monoclinic Mo2Ru3Ni (Cm); PBEsol; atomic volume: 13.6 Å^3/atom
monoclinic CdHg2S3 (Cc), (010) surface, 18.6 Å thick layer; HSE06; E_surf: 0.29 J/m^2
CoCuO3 (R-3); HSE06; density of states within about 0.4 eV of the Fermi energy: 0.548 states/eV per atom
tetragonal AuGaSe2 (I-42m), (101) surface, 10.3 Å thick layer; WC (remark: doubtful: it includes the strain energy of another functional's geometry); E_surf: 0.33 J/m^2
RbSc2F7 (Cmmm); PBEsol; calculated band gap: 5.80 eV
tetragonal CuBO2 (I-42d); HISS; calculated band gap: 3.95 eV
tetragonal Ba6CaMg (I4/mmm), (100) surface, 15.9 Å thick layer; HSE06 (remark: doubtful: it includes the strain energy of another functional's geometry); E_surf: 0.32 J/m^2
rhombohedral Y2Sc2GaN5 (R3m), neutral vacancy on the Y sublattice (site 2 of 2), calculated in a cell of 30 atoms; HSE06 (remark: doubtful: the moment doesn't fit the electron count, so bands are partly filled on this k-mesh); calculated largest energy gap near the Fermi level: 1.876 eV; calculated energy separation between the highest filled and lowest empty states: 0.000 eV; total magnetization of the cell: 1.5 Bohr magnetons; highest spin moment of any atom: 0.340 Bohr magnetons
Cu2BiInSe4 (I-42m), Cd substituting for Bi, 1 in 4; r2SCAN; unit-cell parameter a: 5.959 Å; cell length c: 11.59 Å; ⟨dNN⟩ (dopant site, 4-fold coordination): 2.662 Å; lattice volume change on a per-atom basis: -1.809 %
orthorhombic CaCu2O3 (Pmmn), La-on-Ca substitution, 1-in-8 replacement; r²SCAN+rVV10+SOC (remark: doubtful: it includes the strain energy of another functional's geometry); substitution energy: -1.44 eV
KCuC2 (P42/mmc), neutral K interstitial, 32-atom cell; r2SCAN; maximum host-atom displacement Δr_max: 0.644 Å
rhombohedral PdPbF6 (R-3m), (11-20) surface, 7.3 Å thick layer; PBEsol; E_surf: 0.13 J/m^2
Sr3CoC3N3 (P63/m); r²SCAN+rVV10; calculated band gap: 1.18 eV
Ba2Pt2Al (R-3m); PBEsol; atomic volume: 32.4 Å^3/atom
orthorhombic Sc4S3 (Cmmm), neutral vacancy on the Sc sublattice (4-fold site), calculated in a cell of 28 atoms; HSE06; density of states within about 0.4 eV of the Fermi energy: 0.412 states/eV per atom
monoclinic ordered Sc2Al0.5In0.5Se (P2/m); OFR2; density of states within about 0.4 eV of the Fermi energy: 0.460 states/eV per atom
tetragonal Ba2FeTaO6 (P4/mmm), S-on-O substitution (next to 2 Ta), 1-in-24 replacement; PBEsol (remark: not the ground state); density of states within about 0.4 eV of the Fermi energy: 0.202 states/eV per atom; spin polarisation in the vicinity of the Fermi level: -49.34 %; highest spin moment of any atom: 3.435 Bohr magnetons
orthorhombic SrAl2S4 (Cccm), neutral vacancy on the Sr sublattice, 28-atom cell, μi = μi(pure element); SOGGA (remark: doubtful: it includes the strain energy of another functional's geometry); E_f: 7.95 eV
LaY5Sb3As3 (Cm); WC (remark: doubtful: it includes the strain energy of another functional's geometry); heat of formation: -1.39 eV/atom
orthorhombic TiPt2 (Immm), (010) surface, 7.5 Å thick layer; HSE03+SOC; density of states within about 0.2 eV of the Fermi energy: 0.827 states/eV per atom
orthorhombic MoP (Pnma); r2SCAN; bulk modulus K: 202 GPa [experiment: MoP (WC-type hexagonal, P-6m2): bulk modulus = 213 GPa (powder, 300 K, high-pressure synchrotron XRD)]
tetragonal Nb4AlB (P4/mcc), (101) surface, 3.9 Å thick layer; MACE-MPA-0 (machine-learned potential); E_surf: 2.27 J/m^2
monoclinic In8N3P2As3 (Pm), neutral vacancy on the P sublattice (site 2 of 2), calculated in a cell of 32 atoms; HISS; calculated energy separation between the highest filled and lowest empty states: 0.000 eV
Be12Nb (I4/mmm), neutral Be vacancy (10-fold site), 52-atom cell; HSE06; density of states within about 0.4 eV of the Fermi energy: 0.165 states/eV per atom